Ba2SmCu3O7 (Pmmm): calculated and measured properties

Volume
- calculated, r2SCAN: 13.44 Å³/atom
- calculated, PET-OMat-S (machine-learned potential): 13.91 Å³/atom
- calculated, MACE-MPA-0 (machine-learned potential): 13.97 Å³/atom
- calculated, PBEsol: 13.07 Å³/atom
- measured: 13.57 Å³/atom (diffraction)